Q: What does LDA give for hexagonal ZrSeTe in P-6m2, #187?
A: The electronic DOS in a window of about ±0.4 eV centered on the Fermi energy is 0.542 states/eV per atom.

In experiments on MnO (Fm-3m), the band gap is 4.1 eV (powder, O K-edge x-ray emission and absorption).
Task: estimate the PBEsol result for rhombohedral MnO in R-3m, #166.
Answer: theoretical largest gap near EF 0.888 eV and theoretical energy separation between the highest filled and lowest empty states 0.888 eV

Q: What does PBE+D3 give for a neutral Se interstitial in trigonal Se in P3221 (27-atom cell, from the pure elements) (remark: doubtful: it includes the strain energy of another functional's geometry)?
A: The ΔEf is 2.45 eV.

Q: What does HSE06@PBE give for a nanosheet of hexagonal BN in P-6m2, #187 (5-layer)?
A: The ionisation energy is 6.59 eV.

Task: estimate the HSE06@PBE result for tetragonal GeO2(101) (slab thickness = 9.7 Å).
Answer: electron affinity χ 5.52 eV

Task: estimate the rev-vdW-DF2 result for a nanosheet of monoclinic W2MoS4Se2 in Cm, #8 (1L).
Answer: ionisation energy 5.75 eV

Q: What does PBE give for the (100) surface of PdSn in Pnma (12.3 Å film)?
A: The average nearest-neighbor distance ⟨dNN⟩ is 2.705 angstrom, the z_max − z_min of the slab's atomic positions is 11.55 angstrom and the shortest interatomic distance is 2.654 angstrom.

Task: estimate the AM05 result for a nanosheet of In5AlTe6.
Answer: effective mass of electrons 0.16 m0

Q: What does LDA give for hexagonal MoAl5(10-10) in P6322, #182 (slab thickness = 8.5 Å)?
A: The theoretical E_gap is 0.00 eV.

Task: estimate the SevenNet-l3i5 (machine-learned potential) result for rhombohedral Ga5Sb4Bi in R3m, #160.
Answer: volume per atom 30.3 Å^3/atom

Q: What does PBE give for neutral V_N (site 1 of 3) in monoclinic Hf4Nb2C3N3 in Pm, #6 (24 atoms per supercell, pure elements as reference) (remark: doubtful: it includes the strain energy of another functional's geometry)?
A: The ΔEf is 2.72 eV.

Q: What does PBE give for monoclinic HfTi2N3(010) in C2/c, #15 (slab thickness = 13.8 Å)?
A: The electronic DOS in a window of about ±0.2 eV centered on the Fermi energy is 0.432 states/eV per atom.